Compound & Symmetry & Case & Functional & Remark & Result & expt. \\
\hline
Cu2HfBr6 & R-3 & - & optB88-vdW & - & atomic volume 27.0 Å^3/atom & - \\
half-Heusler PtTiGe & F$\bar{4}$3m, cubic & +1.6% (001) biaxial strain & PBEsol on HSE06 bands+SOC & - & directionally averaged hole mobility at 300 K 73.75 cm²/Vs; average hole drift mobility in the plane of strain at 300 K 67.37 cm²/Vs; 300 K hole mobility in the direction normal to the strained plane 86.52 cm²/Vs & - \\
scandium indium aluminum nitride Sc$_4$InAlN$_6$ & C2/m, monoclinic & - & HSE06 hybrid DFT & - & computed band-gap energy 2.07 eV & - \\
SnGaInCdAs$_4$ & I$\bar{4}$, tetragonal & - & PET-MAD-S 1.6 (machine-learned potential) & - & bulk modulus B 56 GPa & - \\
2H-tungsten disulphide & - & -1% (0001) biaxial strain & DD-r2SCANH & - & computed band-gap energy 1.54 eV & WS2 (layered van der Waals crystal, P63/mmc): band gap 1.4 eV (300 K, ionic liquid-gated ambipolar transistor transfer curves) \\
ordered Ba$_{0.5}$Sr$_{0.5}$SnS$_2$ & P2/m, monoclinic & - & OFR2 & doubtful & directionally averaged hole effective mass (harmonic mean) 0.496 m0 & - \\
In5SnBi2SbTe & P1 & - & HSE06 hybrid DFT & - & formation energy from the elements -0.15 eV atom⁻¹ & - \\
Ga$_2$GeSe & I$\bar{4}$2d, tetragonal & P = 6 GPa & revM06 & - & computed lowest direct bandgap 3.168 eV & - \\
YCd$_2$PO$_6$ & R$\bar{3}$, rhombohedral & - & DFT-LDA & - & computed lowest direct bandgap 2.136 eV & - \\
Si$_4$C$_3$Ge & I$\bar{4}$2m, tetragonal & - & r2SCAN meta-GGA & - & atomic volume 12.5 Å^3/atom & - \\
MgCd3Zn2O6 & P3m1 & - & DFT-LDA & doubtful: the gap is so narrow that the bands may be crossed or inverted & computed band-gap energy 0.04 eV & - \\
3R-indium monoselenide & - & uniaxial strain ε = -3% along [1$\bar{1}$00] & PBEsol+D3(BJ) & - & ΔE vs. the undeformed cell 4.391 meV/atom; longitudinal stress in uniaxial tension (+) or compression (−) -1.651 GPa & - \\
NaAg3Cl3Br & P4/mmm & - & r2SCAN meta-GGA & - & directionally averaged hole effective mass (harmonic mean) 0.599 m0; highest Gamma-point phonon wavenumber of the calculated cell 204.5 cm^-1; mixing energy relative to Na$_4$Cl$_3$Br and Ag$_4$Cl$_3$Br in the Pm$\bar{3}$m structure 2.743 meV/atom & - \\
SrMg5Te6 & C2/m & - & r2SCAN meta-GGA & - & formation energy from the elements -1.13 eV atom⁻¹ & - \\
ordered CaMg$_{1.5}$Zn$_{0.5}$ & R$\bar{3}$m, rhombohedral & - & AM05 & - & formation energy from the elements -0.12 eV atom⁻¹ & - \\
RaPbTeO6 & P312 & - & r2SCAN+rVV10 & - & computed lowest direct bandgap 2.296 eV & - \\
rubidium tin gallium fluoride RbSnGaF$_6$ & P1, triclinic & - & DFT (PBEsol) & doubtful & directionally averaged hole effective mass (harmonic mean) 2.419 m0 & - \\
cesium strontium gallium chloride CsSrGaCl$_6$ & P312, trigonal & - & r2SCAN meta-GGA & - & atomic volume 35.3 Å^3/atom & - \\
Cd$_2$MgSeTe$_2$ & P3m1, trigonal & - & DFT-LDA & without LO-TO splitting & top zone-centre optical mode 252 cm^-1 & - \\
half-Heusler SnPtMg & - & - & DFT (PBEsol) & - & lowest optical phonon frequency at Γ (imaginary shown as negative) 145.8 cm^-1 & - \\
VZn2Al & P4/mmm & - & r2SCAN meta-GGA & - & DOS near E$_F$ (about ±0.2 eV) 0.297 states/eV per atom; mean magnitude of the group velocity on the Fermi surface 4.916 10⁵ m/s & - \\
Sc$_3$AsSe$_3$Te$_3$ & R3m, rhombohedral & - & DD-r2SCANH & - & computed band-gap energy 0.67 eV & - \\
D03 AlCu$_3$ & - & +2% (111) biaxial strain & DFT (PBEsol) & - & DOS near E$_F$ (about ±0.2 eV) 0.272 states/eV per atom; mean magnitude of the group velocity on the Fermi surface 11.61 10⁵ m/s; ΔE vs. the undeformed cell 10.07 meV/atom; average in-plane stress (tensile positive) 6.561 GPa & - \\
TaTiW$_2$ intermetallic & P2/m, monoclinic & - & r2SCAN meta-GGA & - & formation energy from the elements -0.02 eV atom⁻¹ & - \\